Calculated properties

Task: estimate the HSE result for BaCaI4 (P2/c).
Answer: computed band gap 4.76 eV

Q: What does DD-r²SCANH with spin-orbit coupling give for BrH₂ISr₂ (#129)?
A: The computed band gap is 5.24 eV.

Task: estimate the r²SCAN result for B₂C₃Ni₂Sc₂ (#139).
Answer: computed band gap 0.00 eV

Task: estimate the HSE result for BiHfRb₃S₂ (#44).
Answer: computed band gap 2.38 eV

Task: estimate the HSE result for BrFTl₂ (#166).
Answer: computed band gap 2.26 eV

Task: estimate the r²SCAN result for caesium sulphide (Cs₂S) (#225).
Answer: computed band gap 2.32 eV

Q: What does HSE give for CuRb₂S₄Ta (#70)?
A: The computed band gap is 3.42 eV.

Q: What does HSE give for Ra2SrF6 (I4/mmm)?
A: The computed band gap is 7.87 eV.

Task: estimate the HSE result for RbZn4As3 (P4/mmm).
Answer: computed band gap 0.72 eV
As measured, it has a band gap of 0.58 eV (polycrystal, Arrhenius fit of intrinsic resistivity above 595 K).

Task: estimate the rev-vdW-DF2 result for MgPt₂Te₆ (#164).
Answer: computed band gap 0.00 eV

Q: What does r²SCAN give for LaLiSb₂ (#129)?
A: The computed band gap is 0.00 eV.

Task: estimate the r²SCAN+rVV10 result for zirconium nitride bromide (ZrNBr) (#123).
Answer: computed band gap 0.00 eV

Q: What does r²SCAN give for iodine bromide (IBr) (#63)?
A: The computed band gap is 1.62 eV.

Q: What does HSE give for BiNaTe₂ (#166)?
A: The computed band gap is 1.58 eV.

Q: What does HSE give for LiBeAlF6 (P1)?
A: The computed band gap is 9.64 eV.

Task: estimate the HSE result for LiSbS2 (C2/c).
Answer: computed band gap 0.00 eV

Q: What does GW (G₀W₀@r²SCAN) give for Sb2TeSe2 (R3m)?
A: The computed band gap is 0.32 eV.

Q: What does r²SCAN give for BeIr₂Ru (#123)?
A: The computed band gap is 0.00 eV.

Task: estimate the GGA-PBE result for CHf₂Zn (#194).
Answer: computed band gap 0.00 eV

Task: estimate the r²SCAN result for Ag₃BaPt (#107).
Answer: computed band gap 0.00 eV

Task: estimate the r²SCAN+U result for CoHgO₂ (#10).
Answer: computed band gap 1.07 eV

Task: estimate the r²SCAN+rVV10 result for schafarzikite-type zinc antimonite.
Answer: computed band gap 2.91 eV

Q: What does GW (G₀W₀@r²SCAN) give for Mg₄NO₄Sc (#139)?
A: The computed band gap is 2.70 eV.

Task: estimate the HSE result for half-Heusler PdSnZr.
Answer: computed band gap 0.66 eV

Task: estimate the r²SCAN result for lanthanum trifluoride (LaF₃) (#194).
Answer: computed band gap 6.76 eV
As measured, LaF3 (P-3c1) has a band gap of 9.7 eV.

Task: estimate the r²SCAN result for Cd₂B₅O₉At·H₂O (#1).
Answer: computed band gap 2.94 eV

Q: What does HSE give for RaTiO3 (P63/mmc)?
A: The computed band gap is 3.31 eV.

Task: estimate the HSE result for InPS₄ (#7).
Answer: computed band gap 3.27 eV
Experimentally, InPS4 (I-4) has a band gap of 3.44 eV.

Q: What does r²SCAN give for AlGaLa (#187)?
A: The computed band gap is 0.00 eV.

Task: estimate the HSE result for LuBiO3 (R3c).
Answer: computed band gap 4.23 eV

Q: What does DD-r²SCANH with spin-orbit coupling give for B-tantalum(V) oxide?
A: The computed band gap is 5.29 eV.
Measurements on Ta2O5 (phase not stated) find a band gap of 3.9 eV.

Task: estimate the HSE result for tin(II) bromide iodide (SnIBr) (#62).
Answer: computed band gap 3.00 eV